Computed values

When Sr2CaUO6 in C2/m, No. 12 is calculated with r²SCAN, the formation energy per atom is -3.38 eV per atom. We ran r2SCAN+rVV10 on NdSn4Sb4 in P-3m1, No. 164 and found that its formation energy per atom is -0.29 eV per atom. We ran r2SCAN+rVV10 on Na2VSe2 in P-3m1, No. 164 and found that its atomic volume is 21.6 Å³/atom. We ran HSE on Nd2O2Se in P-3m1, No. 164 (remark: 4f levels left out) and found that its calculated minimum vertical gap between the valence and conduction bands is 3.63 eV. We ran HSE on BeZr2O2N2 in P21212, No. 18 and found that its calculated band gap E_g is 3.96 eV. When NaCl-type YS is calculated with GGA-PBE, the atomic volume is 21.1 Å³/atom. In the lab, it shows a volume of 20.65 Å³/atom (diffraction). When ordered Zr1.5Ti0.5Ni in Fmm2, No. 42 is calculated with GGA-PBE, the shear modulus G is 25 GPa and the tensile modulus is 69 GPa. When LiGeTaO5 in C2/c, No. 15 is calculated with r²SCAN, the volumetric mass density is 5.64 g/cm^3, the energy above the convex hull of competing phases is 8 meV per atom and the cohesive energy of the solid is 5.97 eV per atom. When Tl2SbAsO6 in P-31c, No. 163 is calculated with HSE, the calculated minimum vertical gap between the valence and conduction bands is 3.40 eV. When MnGaSi in P4/nmm, No. 129 is calculated with r²SCAN, the shear modulus G is 135.1 GPa and the tensile modulus is 325 GPa. We ran r2SCAN+rVV10 on MnCrOCl5 in P1, No. 1 and found that its largest site-resolved magnetic moment is 2.26 μB, its J_s is 0.00 T and its energy by which FM order is favored over the best competing order is -17.7 meV per magnetic atom. When Rb3Fe2Cl9 in P-3m1 is calculated with r2SCAN+U, the largest site-resolved magnetic moment is 3.97 μB, the J_s is 0.00 T and the energy by which FM order is favored over the best competing order is -71 meV per magnetic atom.